DFT results

| compound | space group | system | method | calculated VBM–CBM gap [eV] | measured |
|---|---|---|---|---|---|
| SrMgPtGe2 | I-4m2 | +1.5% biaxial strain in the (001) plane | r2SCAN+D3(BJ)-ATM | 0.00 | - |
| O8TiZn6 | Fm-3m | +0.75% uniaxial strain along [111] | GGA-PBEsol | 1.40 | - |
| Ga3AlN2P2 | Cmm2 | - | HSE | 0.43 | - |
| C2HfNb | R-3m | - | GGA-PBEsol | 0.00 | - |
| AsGaInP | Pmm2 | - | HSE | 1.12 | - |
| CNVW | P3m1 | +0.8% uniaxial strain along [11-20] | r²SCAN | 0.00 | - |
| PtSe3TaTe | Cm | - | r2SCAN+D3(BJ) | 0.00 | - |
| GePtSe | Pca2_1 | - | HSE | 0.86 | - |
| CuGaLa | Imm2 | - | r2SCAN+SOC | 0.00 | - |
| C3Mo4Si | Pmm2 | - | TPSS | 0.00 | - |
| ordered InP0.75Sb0.25 | Amm2 | +0.75% biaxial strain in the (100) plane | GGA-PBEsol | 0.00 | - |
| InPd2Sr | P6_3/mmc | -0.5% uniaxial strain along [11-20] | HSEsol | 0.00 | - |
| AlBBa2MgO6 | R3m | - | HSE | 5.28 | - |
| CsLaS2 | R3m | - | WC | 2.48 | - |
| CsTiO6Br | P312 | - | DSH | 4.60 | - |
| In2Ga2S3Se | R3m | +2% biaxial strain in the (0001) plane, other dimensions held | HSE06+D3(BJ) | 1.37 | - |
| CaYIr2Ga | Imm2 | +3% shear strain between [001] and [100] | optB88-vdW | 0.00 | - |
| ZnCd3S4 | Pm-3m | - | GGA-PBEsol | 0.00 | - |
| HfPtS4 | P-3m1 | +1% biaxial strain in the (0001) plane | SCAN | 1.02 | - |
| MgInAlSeS3 | P1 | - | HSE03 | 3.06 | - |
| Al4As4GaSb | I-4m2 | - | HSE | 1.62 | - |
| CdMg2Se4Zn | Cm | +0.8% biaxial strain in the (001) plane | r²SCAN | 2.16 | - |
| CuNi2Ta | I4/mmm | - | HSE | 0.00 | - |
| cassiterite (O2Sn) | - | - | HSE | 2.93 | band gap = 3.5 eV (approximate) |
| Al3NiPd2 | P4/mmm | - | r²SCAN | 0.00 | - |
| NbO4Sc | C2/m | on the lattice of AlNbO4 | HSE | 5.09 | unstrained NbO4Sc (monoclinic wolframite-type, P2/c): band gap = 4.8 eV (powder, UV-vis diffuse reflectance) |
| ordered TiTa0.5Nb1.5 | Cmmm | on the lattice of Ti2TaMo3 | GGA-PBEsol | 0.00 | - |
| Br3NaSn | Cmc2_1 | - | M08-HX | 5.00 | - |
| B7Bi3P2Sb2 | R3m | - | HSE | 0.70 | - |
| Ga4SnSb2Se | I-42m | - | r²SCAN | 0.27 | - |
| Ag2NaTe2Tl | P-3m1 | - | B1WC | 1.08 | - |
| V7Cr | I4/mmm | +3% biaxial strain in the (001) plane | HSE | 0.00 | - |